Calculated properties

infinite-layer SrCuO2 (space group P4/mmm), +1.5% uniaxial strain along [100] by HSE06 → mean density of states in a window of roughly ±0.2 eV centred on E_F 0.141 states/eV per atom, E(ε) − E(0) 1.554 meV per atom, uniaxial stress (tension positive) 2.470 GPa
CuSi2P3 (space group Imm2) by GGA-PBEsol → volume per atom 17.7 Å³ per atom
Sc6N3S2O (space group C2/m) by GGA-PBEsol (remark: without LO-TO splitting) → highest optical phonon frequency at Γ 507 1/cm
CdHg3SSeTe2 (space group Cm) by GGA-PBEsol → bulk modulus B_0 48 GPa
Sc2TeSeH2 (space group P-6m2) by GGA-PBEsol → hole eff. mass (directional harmonic avg.) 0.094 m_0, Hill shear modulus 73.09 GPa, isotropic Young's modulus in the Voigt–Reuss–Hill (VRH) scheme 173.5 GPa, c11 181.8 GPa, c12 46.75 GPa
SrPtF (space group R-3m) by LDA (remark: doubtful: it includes the strain energy of another functional's geometry) → ΔH_f -2.30 eV atom⁻¹
CaYPd4In2 (space group P-6m2) by r²SCAN → volume per atom 20.4 Å³ per atom
ordered Cd0.4Zn0.6O (space group Cm) by HSE06 → lowest ω_opt(Γ) (< 0 if imaginary) 62.94 1/cm
Sr4YSc7O16 (space group Pm) by GGA-PBEsol → lowest ω_opt(Γ) (< 0 if imaginary) 87.35 1/cm, mean high-frequency relative permittivity 4.542, long-wavelength index of refraction (isotropic average) 2.131
BaSrLaRuO6 (space group R3) by PBEsol+DMFT (remark: not the ground state) → largest local d moment surviving at long times in the paramagnet 2.401 Bohr magnetons, instantaneous d-shell moment (maximum over sites) 2.710 Bohr magnetons
TiAgAl2 (space group P-6m2) by r²SCAN → volume per atom 16.3 Å³ per atom
SrGaPO (space group P3m1) by TM → hole eff. mass (directional harmonic avg.) 0.270 m_0
NbAg2Cu (space group P4/mmm) by SOGGA (remark: doubtful: a missing or small moment may come from starting with too little spin, or none) → net spin moment 0.00 μB/atom
BaSrAlGe (space group Amm2) by HSE12s → volume per atom 33.6 Å³ per atom
FrKCl2 (space group R-3m) by LDA (VWN) → average electron effective mass 0.38 m_0
strontium hafnate (SrHfO3) (space group R-3) by DD-RSH-CAM → computed minimum vertical band gap 7.839 eV [experiment: SrHfO3 (Pnma): band gap = 6.1 eV (film, spectroscopic ellipsometry)]